Calculated properties

compound  space group  case  functional  remark  computed direct gap E_g,dir [eV]  experimental value
rhombohedral Ba2BiTaO6  -  (10-10) in-plane biaxial strain of +2.4%, no out-of-plane cell relaxation  HSE06@PBE  doubtful: the cells may differ in a second way, such as a distortion that only some of them made, so their differences needn't come from the stated change  3.735  Ba2BiTaO6 (R-3): band gap 3.2 eV (film, 40 nm, optical absorption)
KNaO  #216  pressure: 20 GPa  PBEsol  -  3.589  -
ordered In0.5Al0.5N  #160  uniaxial strain ∥ [0001]: +0.8%  PBE+D3  -  0.468  In0.5Al0.5N (alloy, wurtzite, P63mc): optical gap 2.56 eV (film, sputtered on sapphire, degenerate n-type 10^20-10^21 cm-3, Burstein-Moss shifted)
NbFeSb  F-43m  -  PBE0  -  2.866  -
CuPt-type In0.5Ga0.5P  -  (0001) biaxial strain, ε = +3%  HSE06@PBE  -  1.029  unstrained In0.5Ga0.5P (CuPt-ordered, R3m): band gap 1.85 eV (298 K, ordered alloy, smallest gap observed)
RbTcO4  #88  pressure: 3 GPa  HSE06  -  4.843  -
ordered Zr0.5Ti0.5O2  #65  -  PBE  -  2.304  Zr0.5Ti0.5O2 (alloy, Pbcn): band gap 3.65 eV (diffuse reflectance at room temperature)
Sc2GaAlO6  #8  -  B3LYP  -  4.854  -
CuAu-ordered Ga0.5Al0.5As  #115  uniaxial strain ∥ [001]: -1%  HSE06@PBE  -  1.920  -
Ga4Se3S  P3m1  +2% uniaxial strain along [1-100]  HSE06@PBE  -  1.423  -
W3S4Se2  -  sheet  HSE06  -  2.253  -
GeCSe4  #12  -  PBEsol  -  0.638  -
Mg2Zn2Se3Te  #156  in the Mg2Cd2Se3Te lattice  PBE0  -  2.136  -
Tl3VSe4  I-43m  -  GW (G0W0@PBE)  -  2.713  -
HfS2  -  sheet  PBEsol  -  1.966  -
K2As2SnS6  #147  uniaxial strain ∥ [11-20]: +1.5%  HSE03  -  2.250  -
Ga2PAs  P3m1  +3% biaxial strain in the (0001) plane, other dimensions held  PBEsol  -  0.452  GaP0.5As0.5 (alloy, F-43m): smallest direct gap 2.04 eV (polycrystal, 1e+17 carriers per cm³, 300 K, electroreflectance)
InAl5N6  P3m1  -  HSE06@PBE  -  2.521  -
ScGa2In3N6  #12  uniaxial strain ∥ [001]: +3%  mBJ  -  2.298  -
cubic ZrO2  #225  -  HSE06@PBE  -  5.718  ZrO2 (monoclinic, P21/c): smallest direct gap 5.3 eV (electron energy loss spectroscopy)
K2SnI6  P4/mnc  -  HSE06@PBE  -  1.302  -
P2O3  #227  -  r2SCAN+D3(BJ)  -  4.615  -
CsHgF3  #221  in the CsPbF3 lattice  PBE  -  1.916  -
wurtzite AlSb  -  (11-20) in-plane biaxial strain of +1%, no out-of-plane cell relaxation  GW (G0W0@PBEsol)  -  1.441  unstrained AlSb (F-43m): smallest direct gap 2.2 eV (Gamma-point gap)